HSE06 run on AsGa8La16N23 [P2] finished: theoretical band gap Eg = 2.0 eV
HSE06 run on Lu14O47Si14 [Cm] finished: theoretical band gap Eg = 3.5 eV
r2SCAN+rVV10 run on antifluorite dirubidium oxide finished: theoretical band gap Eg = 1.8 eV
HSE06 run on ordered WTe0.5Se1.5 [P63/mmc] finished: theoretical band gap Eg = 1.4 eV
HSE06 with spin-orbit coupling run on GaAlO3 (gallium aluminum oxide) [R-3] finished: theoretical band gap Eg = 6.0 eV; vs experiment: GaAlO3 (alloy, R-3c): band gap = 6.45 eV (film, XPS energy-loss onset)
HSE06 run on B2O6SiSr [Ibam] finished: theoretical band gap Eg = 6.5 eV
HSE06 run on rock-salt RbBr [Fm-3m] finished: theoretical band gap Eg = 5.5 eV; vs experiment: optical gap = 6.6 eV (lowest absorption peak)
HSE06 run on Sr3Al3TaSi2O14 [P321] finished: theoretical band gap Eg = 6.4 eV